First-principles data

KClO$_{4}$ [C2/c, No. 15]
functional: r²SCAN
ΔH$_{f}$: -0.72 eV/atom
experiment: KClO4 (Pnma): formation enthalpy -432.8 kJ/mol, or -0.7476 eV/atom (298.15 K, evaluated thermochemical table)

ordered pyrochlore La$_{3}$Co$_{2}$Sb$_{3}$O$_{14}$
functional: r2SCAN+U
ΔH$_{f}$: -2.43 eV/atom

BaNb$_{5}$O$_{8}$ [P4/m, No. 83]
functional: r²SCAN
ΔH$_{f}$: -2.72 eV/atom

WCo3B2 [P6/mmm]
functional: PBE
ΔH$_{f}$: -0.18 eV/atom

ReO$_{3}$Br [Cm, No. 8]
functional: r2SCAN+rVV10
ΔH$_{f}$: -1.29 eV/atom

Ca$_{4}$ZrO$_{6}$ [C2/m, No. 12]
functional: r2SCAN+rVV10
ΔH$_{f}$: -3.38 eV/atom

CsLiMnSe$_{2}$ [I-4m2, No. 119]
functional: r2SCAN+rVV10
ΔH$_{f}$: -1.34 eV/atom

Hf$_{2}$Al$_{3}$C$_{4}$ [P6$_{3}$/mmc, No. 194]
functional: r²SCAN
ΔH$_{f}$: -0.62 eV/atom

In$_{3}$SbSe$_{3}$ [R3m, No. 160]
functional: optB86b-vdW
ΔH$_{f}$: -0.26 eV/atom

Tl$_{2}$CuBeF$_{6}$ [P2$_{1}$/m, No. 11]
functional: r²SCAN
ΔH$_{f}$: -2.35 eV/atom

Os$_{2}$NbAl [Fm-3m, No. 225]
functional: r²SCAN
ΔH$_{f}$: -0.56 eV/atom

Zr$_{3}$V$_{2}$Ge$_{3}$B [P6$_{3}$/mcm, No. 193]
functional: r²SCAN
ΔH$_{f}$: -0.78 eV/atom

PtI3 [C2/c]
functional: r2SCAN+rVV10
ΔH$_{f}$: -0.18 eV/atom
experiment: Pt2I6 (phase not stated): formation enthalpy -168 kJ/mol

IrTe2I [P21/c]
functional: r2SCAN+D4
ΔH$_{f}$: -0.33 eV/atom

Cs2AgIBr2 [Pnma]
functional: HSEsol
ΔH$_{f}$: -1.40 eV/atom

MgSiO$_{3}$ [Pna2$_{1}$, No. 33]
functional: r2SCAN0
ΔH$_{f}$: -3.12 eV/atom
experiment: MgSiO3 (I): formation enthalpy -3.2107 eV/atom (298.15 K, HF solution calorimetry)

ZnBeGe$_{2}$N$_{4}$ [P-42m, No. 111]
functional: r2SCANh
ΔH$_{f}$: -0.50 eV/atom

BaMgGe [P4/nmm, No. 129]
functional: r2SCAN+rVV10
ΔH$_{f}$: -0.66 eV/atom

Ca$_{3}$SiN$_{3}$ [R-3, No. 148]
functional: r²SCAN
ΔH$_{f}$: -1.26 eV/atom

Cs$_{2}$Se [P4$_{2}$/mnm, No. 136]
functional: r2SCAN+rVV10
ΔH$_{f}$: -1.15 eV/atom

Na$_{2}$Bi$_{2}$V$_{3}$F$_{17}$ [P-1, No. 2]
functional: r2SCAN+rVV10
ΔH$_{f}$: -3.01 eV/atom

GdMo$_{4}$C$_{4}$ [I4/m, No. 87]
functional: r²SCAN
ΔH$_{f}$: -0.26 eV/atom

Sr$_{2}$CrO$_{4}$ [Fd-3m, No. 227]
functional: r2SCAN+U
ΔH$_{f}$: -2.53 eV/atom

RbSb(AsO$_{4}$)$_{2}$ [P-3, No. 147]
functional: r2SCANh
ΔH$_{f}$: -1.53 eV/atom